First-principles data

* CuAuNiSn₂ [P3m1]: PET-OMat-S (machine-learned potential) elastic constant C44 23.56 GPa, highest zone-centre vibration of the computed cell 194.1 cm⁻¹, Poisson's ratio (Hill average) 0.413, longitudinal speed of sound in a polycrystal 3.432 km/s, transverse speed of sound in a polycrystal 1.320 km/s, elastic Debye temperature 169.8 K
* FrKAg₂Te₂ [P-3m1]: PET-MAD-S 1.6 (machine-learned potential) elastic constant C44 10.73 GPa, Poisson's ratio (Hill average) 0.262, longitudinal speed of sound in a polycrystal 2.701 km/s, transverse speed of sound in a polycrystal 1.534 km/s, elastic Debye temperature 154.2 K
* Ga₂TeS [P6₃mc]: PET-OMat-S+D3(BJ) (machine-learned potential) elastic constant C44 7.66 GPa, Poisson's ratio (Hill average) 0.266
* CeCuSi [P6₃/mmc]: MACE-MPA-0 (machine-learned potential) elastic constant C44 43.34 GPa, Poisson's ratio (Hill average) 0.274, longitudinal speed of sound in a polycrystal 4.425 km/s, transverse speed of sound in a polycrystal 2.470 km/s, elastic Debye temperature 302.2 K
* wurtzite GaAs: DFT-PBEsol elastic constant C44 34.57 GPa, Poisson's ratio (Hill average) 0.245, Vickers hardness (empirical estimate) 6.460 GPa, longitudinal speed of sound in a polycrystal 4.892 km/s, transverse speed of sound in a polycrystal 2.841 km/s, elastic Debye temperature 331.7 K [observed: GaAs (F-43m): Knoop hardness 750 kgf/mm² (50 g load), longitudinal speed of sound 5.24 km/s, transverse speed of sound 3.35 km/s (300 K); GaAs (sphalerite, F-43m): Poisson's ratio 0.29; GaAs (zincblende, F-43m): Debye temperature 355 K]
* MgYCuAsP [P3m1], 2 + 2 superlattice: DFT-PBEsol (remark: doubtful: differences from other cells or methods may come from unequal k-meshes, smearings or other settings) elastic constant C44 43.75 GPa
* Co4Ag2AlSn [P4/mmm], 1 + 1 superlattice: DFT-PBEsol elastic constant C44 123.7 GPa, Poisson's ratio (Hill average) 0.356, longitudinal speed of sound in a polycrystal 4.951 km/s, transverse speed of sound in a polycrystal 2.340 km/s, elastic Debye temperature 330.9 K
* AlB2-type HfB₂: PET-OMat-S (machine-learned potential) elastic constant C44 254.9 GPa, Poisson's ratio (Hill average) 0.127, longitudinal speed of sound in a polycrystal 7.063 km/s, transverse speed of sound in a polycrystal 4.616 km/s, elastic Debye temperature 700.2 K [observed: Poisson's ratio 0.12 (polycrystal), Debye temperature 499 K (calorimetric, low temperature, acoustic modes only convention, low-temperature heat capacity)]